Simulation summary

InAlB2N4 (Pm, no. 6), +3% biaxial strain in the (010) plane by r2SCAN => longest distance from B to its first shell of neighbours 1.542 Å, strain normal to the (010) plane -0.685 %
willemite-II Si3N4, +2.4% uniaxial strain along [111] by GFN1-xTB (tight binding) (remark: doubtful) => hole mass (harmonic mean over directions) 2.371 m_e
K2ZrWO6 (P4/mmm), at 9 GPa by PBEsol => density of states within about 0.2 eV of the Fermi level 0.104 states/eV per atom
AuHgPbP2 (Cm), -2.4% uniaxial strain along [001] by PET-OMat-S (machine-learned potential) => volume 23.4 Å³/atom
BiSbSTe2 (R3m, no. 160) by PBE+D3(BJ) => volume 29.6 Å³/atom
SnSi2O6 (C2, no. 5) by revPBE+D3(BJ) => calculated smallest direct gap 3.638 eV
4H diamond (C) (P63/mmc) by PBEsol => calculated smallest direct gap 5.271 eV [experiment: C (diamond, Fd-3m): smallest direct gap = 7.4 eV (298 K)]
beta-Cu2HgI4 (I-42m, no. 121), -1.2% uniaxial strain along [110] by GFN1-xTB (tight binding) => calculated band gap 2.80 eV [experiment: Cu2HgI4 (I-42m): band gap = 1.96 eV (film, optical measurement)]
CdTiSi2O7 (C2, no. 5) by r2SCAN (remark: doubtful) => hole mass (harmonic mean over directions) 2.774 m_e
K3Au3Sb2 (R-3m, no. 166), -0.75% uniaxial strain along [0001] by PBE (remark: without LO-TO splitting) => highest zone-center phonon 181 cm-1
La2PbZrO6 (R-3, no. 148) by SevenNet-l3i5 (machine-learned potential) => bulk modulus 87 GPa
SnC3O8 (C2, no. 5) by SevenNet-0 (machine-learned potential) => volume 9.9 Å³/atom